tetragonal Ta4WC5(001) slab (I4/mmm), d_slab = 11.0 Å by HSE06 -> calculated electronic band gap 0.00 eV
hexagonal CoIn6Bi2(10-10) slab (P-62m), d_slab = 6.9 Å by r²SCAN+rVV10 -> calculated electronic band gap 0.00 eV
Nb2Se3 (P3m1), sheet, 1 layer by HISS -> calculated electronic band gap 0.00 eV; vs experiment: bulk Nb2Se3 (P21/m): band gap 0 eV (a metal, no gap)
Ti4Rh5Al (P4/mmm), (101) surface, 5.7 Å film by r2SCAN -> calculated electronic band gap 0.00 eV
hexagonal Pd6Sb2P(10-10) slab (P-62m), d_slab = 12.0 Å by HSE06 -> calculated electronic band gap 0.00 eV
cubic neptunium monotelluride (Pm-3m) by HSEsol -> calculated electronic band gap 0.00 eV
NbW2 (P-3m1), (0001) surface, 11.0 Å film by HSE06 -> calculated electronic band gap 0.00 eV
VW3Cr4 (P4/mmm), (110) surface, 4.2 Å film by HSEsol -> calculated electronic band gap 0.00 eV
orthorhombic Mn3Re3Cd2Ge4 (Cmmm) by HSE06 -> calculated electronic band gap 0.00 eV
monoclinic La8AsP3Se4 (C2) by PBEsol -> calculated electronic band gap 0.00 eV
orthorhombic lead(II) oxide(001) slab (P212121), d_slab = 13.0 Å by GAM -> calculated electronic band gap 1.89 eV; vs experiment: bulk PbO (tetragonal, P4/nmm): band gap 1.9 eV (indirect)
hexagonal Ir3Zn(11-20) slab (P-6m2), d_slab = 6.8 Å by PBEsol -> calculated electronic band gap 0.00 eV
monoclinic ordered Ba0.75Sr0.25Ir (Pm) by optB88-vdW -> calculated electronic band gap 0.00 eV
tetragonal CuHfP2(100) slab (P4/nmm), d_slab = 10.6 Å by WC -> calculated electronic band gap 0.00 eV
tetragonal ZrTa2Nb3 (P4/mmm) by r2SCAN -> calculated electronic band gap 0.00 eV
rhombohedral Ru2PtNiAl4(11-20) slab (R-3m), d_slab = 6.3 Å by HSE06 -> calculated electronic band gap 0.00 eV
hexagonal Zr6Ga2Al(10-10) slab (P-62m), d_slab = 6.5 Å by HSE06 -> calculated electronic band gap 0.00 eV
tetragonal Cs2IrClBr5(100) slab (I4mm), d_slab = 11.0 Å by r2SCAN (remark: doubtful: the gap is so narrow that the bands may be crossed or inverted) -> calculated electronic band gap 0.10 eV
VMoN (P4/nmm) by HSE06 -> calculated electronic band gap 0.00 eV
monoclinic BaInTaO5(110) slab (C2/c), d_slab = 11.0 Å by HSE06 -> calculated electronic band gap 4.21 eV
monoclinic MoPt2Se5Te (Cm) by rev-vdW-DF2 -> calculated electronic band gap 0.00 eV
Hf3Ni2Si4 (C2/m), (110) surface, 10.7 Å film by HSE06 -> calculated electronic band gap 0.00 eV
rhombohedral Sb4Te3(11-20) slab (R-3m), d_slab = 8.6 Å by r2SCAN -> calculated electronic band gap 0.17 eV
ScAuSn, (10-10) film, about 8 Å thick (on the ordered crystal's own axes), with Ag for the outermost Au by PBEsol -> calculated electronic band gap 0.00 eV
orthorhombic Nb6Mo5Al (Immm) by optPBE-vdW -> calculated electronic band gap 0.00 eV
NbS2 (R-3m), sheet, 2 layers by r²SCAN+D3(BJ) -> calculated electronic band gap 0.00 eV; vs experiment: bulk NbS2 (P63/mmc): band gap 0 eV (a metal, no gap)
rhombohedral Mg2Pb3S3Se2(11-20) slab (R3m), d_slab = 8.1 Å by HISS+SOC (remark: doubtful: the cells may differ in a second way, such as a distortion that only some of them made, so their differences needn't come from the stated change) -> calculated electronic band gap 2.45 eV
Mg2Rh3In (Cmmm) by BEEF-vdW -> calculated electronic band gap 0.00 eV
Y6In5Ga (Cmmm), (010) surface, 15.6 Å film by HSE06 -> calculated electronic band gap 0.00 eV
tetragonal MnPt4Ni5 (P4/m) by HSE06 -> calculated electronic band gap 0.00 eV
HfNiGe2 (P4/nmm), (100) surface, 9.5 Å film by HISS+SOC -> calculated electronic band gap 0.00 eV
tetragonal Pd2Al(101) slab (I4/mmm), d_slab = 14.1 Å by r²SCAN+rVV10 -> calculated electronic band gap 0.00 eV